Simulation summary

compound & symmetry & functional & atomic volume [Å³ per atom] & experiment \\
\hline
WAlO₄ & Cmmm & DFT (r2SCAN) & 9.9 & WAlO4 (C2/m): volume = 9.78 Å³/atom (diffraction) \\
Ca₂SnO₄ & I4/mmm & DFT (r2SCAN) & 13.8 & Ca2SnO4 (Pbam): volume = 13.02 Å³/atom (diffraction) \\